Crystal & Space group & System & Theory & V/N [Å^3/atom] & experimental value \\
\hline
Ta$_{2}$Pd$_{3}$ & Fmmm & - & vdW-DF2 & 18 & - \\
Ca$_{3}$GaN$_{3}$ & P4/mmm & - & hybrid DFT (HSE06) & 16 & - \\
CoSb3 & Im-3 & at 1.5 GPa & DFT (r2SCAN) & 23 & CoSb3 (Im-3) at ambient pressure: volume = 23.05 Å³/atom (diffraction) \\
Ga$_{2}$AlSb$_{3}$ & P3m1 & - & DFT (PBEsol) & 29 & - \\